Calculated properties

LuVPO (space group Pmma), biaxially strained by +2% in the (100) plane, cell otherwise fixed by HSE06 => largest local magnetic moment (spin contribution) 2.188 μ_B, energy relative to the unstrained structure 11.34 meV/atom, average in-plane stress (σxx + σyy)/2 (tensile > 0) 5.014 GPa
K2NiF4-type Ca2GeO4 by r²SCAN => V/N 11.7 Å3/atom [measured: Ca2GeO4 (Pnma): volume 14.46 Å³/atom (295 K, diffraction)]
WAl8 (space group I4/mmm), +1% (001) biaxial strain by r²SCAN => lattice strain perpendicular to the (001) planes -0.963 %
Y2RuNiGe4 (space group Amm2) by SevenNet-0 (machine-learned potential) => enthalpy of formation -0.69 eV atom⁻¹
Ti5TaRu6 (space group Cmmm), -3% biaxial strain in the (100) plane by r²SCAN => unit cell dimension a 4.479 Å, b-axis length 12.70 Å, unit-cell parameter c 5.980 Å, density 10.03 g cm⁻³, mean nearest-neighbour distance 2.581 Å, d_min(Ru–first shell) 2.575 Å
Mn4GaAl3 (space group Pmmm), ↑↓↑↓ spin stacking of (010) planes by r²SCAN => magnetic moment 0.00 Bohr magnetons per atom
C2H8IN (space group C2/m), under 1.5 GPa by HSE06+D3(BJ) (remark: doubtful) => hole effective mass mh* harmonically averaged over directions 1.500 m_e
Cu2GaAlS4 (space group Ama2) by HSE06 => enthalpy of formation -0.79 eV atom⁻¹
Rh2MnGa (space group Fm-3m), at the lattice parameters of Co2MnGa by PBEsol => DOS near EF (about ±0.2 eV) 0.424 states/eV per atom, average Fermi velocity 2.464 10⁵ m/s, spin polarisation in the vicinity of the Fermi level 88.47 %, largest local magnetic moment (spin contribution) 3.054 μ_B
RbCl (space group R3m) by PBEsol => V/N 34.9 Å3/atom [measured: RbCl (Fm-3m): volume 35.60 Å³/atom (diffraction)]
TaCr3Al2C2 (space group P3m1) by SevenNet-l3i5 (machine-learned potential) => Hill shear modulus 66.61 GPa, Young's modulus (Voigt–Reuss–Hill average) 176.7 GPa, elastic constant C11 251.3 GPa, elastic constant C12 135.7 GPa, elastic constant C13 113.3 GPa, elastic constant C33 296.7 GPa
YGaCO (space group P63mc) by SevenNet-l3i5 (machine-learned potential) => enthalpy of formation -1.37 eV atom⁻¹
FePtNi14 (space group Amm2), -0.75% biaxial strain in the (100) plane by HSE06 => magnetic moment 0.93 Bohr magnetons per atom
Zn8Ge (space group I4/mmm) by HSE06 => computed band-gap energy 0.00 eV
InZrN2 (space group P4/mmm) by r²SCAN+rVV10 => DOS near EF (about ±0.2 eV) 0.275 states/eV per atom, average Fermi velocity 8.045 10⁵ m/s
Ti2Nb2C3 (space group R-3m) by PBEsol => V/N 11.6 Å3/atom